Ba2ZnS3 in Pnma | r2SCAN+rVV10 | shear modulus: 28 GPa | Young's modulus: 72 GPa
alpha-Fe2O3 in R-3c, interstitial He | r²SCAN (remark: in a cell of 20 atoms) | binding energy of one added He atom: -1.53 eV | volume that one added He atom takes up: 2.9 Å³
Ti9MgSc8B36 in R-3m | r²SCAN | density: 4.01 g/cm³ | energy above competing phases: 8 meV/atom | cohesive energy: 6.50 eV/atom | states at Fermi level: 0.27 per eV per atom
ReTiHf in Imma, (112) surface | r²SCAN | surface energy: 2.63 J/m²
MoNbSe4 in P-6m2 | r2SCAN+rVV10 | magnetic moment: 0.00 μB per atom
IrOs3 in Fm-3m | r²SCAN | volume: 14.6 Å³ per atom
Cu2CaO4 in I41/a | r²SCAN | density: 5.02 g/cm³ | energy above competing phases: -76 meV/atom | cohesive energy: 4.54 eV/atom
B3 AlP, palladium substituting for aluminum (Pd(Al)) | the study of a defect (r2SCAN, along one configuration coordinate) | width of the defect's emission band at half its height, at 300 K: 0.23 eV | defect's Huang-Rhys factor: 3.6
Ho5GaS4 in I4/m, (310) surface | RPBE (remark: on (310), next to Ga and Ho) | barrier to splitting adsorbed N2 in RPBE: 0.80 eV | energy of N2's fragments side by side in RPBE: -1.25 eV
LuRbSe2 in R-3m | r²SCAN | density: 5.90 g/cm³ | energy above competing phases: -177 meV/atom | cohesive energy: 4.49 eV/atom
W2CuTmO8 in P2/c, U: 5, valence: 3 | r2SCAN+U, with Tm³⁺ and U = 5 eV | position of the highest filled 4f level by r2SCAN+U: -5.1 eV | position of the lowest empty 4f level by r2SCAN+U: 1.4 eV
Mg2CdWO6 in R3 | r²SCAN | formation energy: -2.42 eV per atom
Nb2Sr3O8 in R-3m, gap: G0W0, wavelength: 589, thickness: 500 | r2SCAN with independent particles and G0W0's gap, at long wavelengths | long-wave refractive index by independent particles: 1.86 | long-wave birefringence by independent particles: 0.024
Dy4LiS5 in I4/m | r2SCAN+rVV10 | shear modulus: 55 GPa | Young's modulus: 138 GPa
Ni7CoGe8 in P-1, (-111) surface | RPBE | adsorption energy of whole N2 in RPBE: -0.28 eV
Rh2AgZn3 in P4/mmm | r2SCAN+rVV10 | volume: 13.8 Å³ per atom
PdMgF6 in R-3, (01-12) surface | r2SCAN+rVV10 | ionization energy: 9.43 eV
In3CsO5 in Pnma | r²SCAN | shear modulus: 35 GPa | Young's modulus: 92 GPa
Zr23MnN12 in Pmm2 | r²SCAN | density: 6.70 g/cm³ | energy above competing phases: 53 meV/atom | cohesive energy: 6.65 eV/atom | states at Fermi level: 0.42 per eV per atom
W4B3 in C2/m | r²SCAN | surface energy of the lowest termination of the easiest face at the B-rich limit: 2.89 J/m² | work function of the lowest termination of the easiest face at the B-rich limit: 4.67 eV
K3U2O7 in I4/mmm | r²SCAN (remark: the magnetic order is undecided) | largest atomic moment: 0.44 μB | magnetisation: 0.00 T | lead of parallel spins over the best other order: -2 meV per magnetic atom
In24CuSi11S36 in P1 | r2SCAN+rVV10 (remark: the magnetic order is undecided) | largest atomic moment: 0.11 μB | magnetisation: 0.01 T
Pb3In3RhNi5 in Pmm2 | r²SCAN | volume: 18.2 Å³ per atom
Ru48W15Ti in Fmm2 | r²SCAN | magnetic moment: 0.00 μB per atom
Sc2Nb3Si3 in Amm2, (011) surface | r²SCAN | surface energy: 2.11 J/m²
CoTeO4 in P21/c | r²SCAN | elongation of the equilibrium shape: 1.31 | flatness of the equilibrium shape: 1.02 | share of the equilibrium shape on its main form of face: 45 % | mean surface energy of the equilibrium shape: 0.913 J/m² | formation energy of a 5 nm particle: -1.052 eV per atom | sphericity of the equilibrium shape: 0.91
Zr3SiO8 in I-42m | a symmetry test for polarity (on r2SCAN's structure) | ideal switching field: 0 MV/cm
Gd2OSe2 in Pnma | PBEsol ΔSCF, scaled to measurement | estimated energy of Ce³⁺'s lowest 4f-5d absorption: 2.75 eV
ordered Sn0.5Ge0.5Te in Pm, thallium substituting for tin (Tl(Sn)) | a hydrogen-like model (on r2SCAN+rVV10's band mass) (remark: a hydrogen-like estimate) | defect's acceptor level, above the valence-band top: 0.00 eV | defect's deepest level, from the nearer band edge: 0.00 eV
ZnBa4 in I4/mmm | r²SCAN | largest atomic moment: 0.13 μB | magnetisation: 0.00 T | size of the spin polarisation at Fermi level: 0.00 % | lead of parallel spins over the best other order: -7 meV per magnetic atom
SrPdCd4 in Cmcm | r²SCAN | density: 7.41 g/cm³ | energy above competing phases: 47 meV/atom | cohesive energy: 2.04 eV/atom | states at Fermi level: 0.46 per eV per atom
Lu3C2Sb in P63/mmc, (10-12) surface | r²SCAN | work function: 3.46 eV